| formula | space group | case | theory | remark | result | observed |
|---|---|---|---|---|---|---|
| YSc2N3 (0 1 0) surface | Immm | film thickness 9.4 Å | DFT (PBE) | - | E_surf 1.03 J m-2 | - |
| Ge2SSe | P2_1/m | 2D form, 3-layer | DFT (PBE) | - | ionization potential 4.68 eV | Ge2SSe (alloy, Pnma): ionisation energy = 5.6 eV (XPS) |
| α-cristobalite SiO2 (0 0 1) surface | - | film thickness 7.1 Å | SCAN | doubtful: it includes the strain energy of another functional's geometry | E_surf 2.18 J m-2 | SiO2 (amorphous): mean surface energy = 0.259 J/m² (296 K, surface in air, HF solution calorimetry) |
| MoW3S4Te4 | - | 2D form | DFT (PBE) | - | calculated band gap 1.17 eV | - |
| ZrMoN2 | P-6m2 | neutral point defect C_i, 32-atom supercell, elemental reference states | DFT (PBE) | - | energy of formation 1.45 eV | - |
| MgIn3 | Pm-3m | - | DFT (PBE) | - | calculated band gap 0.00 eV | - |
| CaPbMo2O8 | I-4 | neutral point defect Cu_i, 24-site supercell | r2SCAN meta-GGA | - | total spin moment per cell 1 μB | - |
| Al6AsP2Sb3 | Cm | point defect Si_As, substitution level 1/4 | r2SCAN meta-GGA | doubtful: it includes the strain energy of another functional's geometry | substitution energy E_sub 1.71 eV | - |
| B1 KI | - | - | LAK | - | calculated smallest valence-to-conduction band gap at the same k-point 4.327 eV | band gap = 6.3 eV (rocksalt, 80 K, direct, Γ15(3/2)-Γ1 interband threshold, optical absorption) |
| W | Im-3m | - | DFT (PBEsol) | - | cell length a 3.154 Å; density ρ 19.45 g/cm3; ⟨dNN⟩ 2.732 Å; average bond length from W to its 8 closest atoms 2.732 Å | a = 3.17 Å (bcc, 298 K), density = 19.3 g/cm³ (bcc, wire) |
| wurtzite ZnSe (10-10) surface | - | film thickness 14.0 Å | DFT-LDA | - | electron affinity (EA) 4.42 eV | ZnSe (cubic, F-43m): electron affinity = 4.09 eV |
| Cs2SnICl5 | I4mm | - | DFT (PBE) | - | density ρ 3.416 g/cm3; ⟨dNN⟩ 2.834 Å; cell length a 7.925 Å; unit-cell parameter c 10.66 Å; nearest-neighbor distance averaged over I atoms 2.857 Å; nearest-neighbor distance averaged over Cl atoms 2.488 Å | - |